cubic tantalum(IV) carbide | PET-MAD-S 1.6 (machine-learned potential) | B_0: 255 GPa [experimental value: bulk modulus = 344 GPa (room-temperature experiment of Brown et al. 1966)]
ordered Si0.5Sn0.375Ge0.125 (Pm) | PET-OMAD-S (machine-learned potential) | B_0: 61 GPa
Hg2Zn2S3Se (P3m1) | GGA-PBE | B_0: 56 GPa
W2MoGe2Si4 (Fmm2) | GGA-PBEsol | B_0: 214 GPa
Y2Sc2InN5 (R-3m) | MACE-MPA-0+D3(BJ) (machine-learned potential) | B_0: 188 GPa
elemental silicon-I | GGA-PBEsol | B_0: 94 GPa [experimental value: bulk modulus = 102 GPa (diamond structure, single crystal)]
In3Al3Sb2PAs3 (P31m) | GGA-PBEsol | B_0: 59 GPa
Na4SeSO8 (F222) | MACE-MPA-0 (machine-learned potential) | B_0: 38 GPa
ordered GaTe0.5Se0.5 (P-3m1) | PET-OMat-S+D3(BJ) (machine-learned potential) | B_0: 28 GPa
rock-salt aluminium arsenide (Fm-3m) | GGA-PBE | B_0: 81 GPa [experimental value: AlAs (zincblende, F-43m): bulk modulus = 77 GPa]
L12 Pd3Pt (Pm-3m) | PET-OMat-S (machine-learned potential) | B_0: 181 GPa
Fe8Co4NiPd3 (Pmm2) | PET-OMat-S (machine-learned potential) | B_0: 106 GPa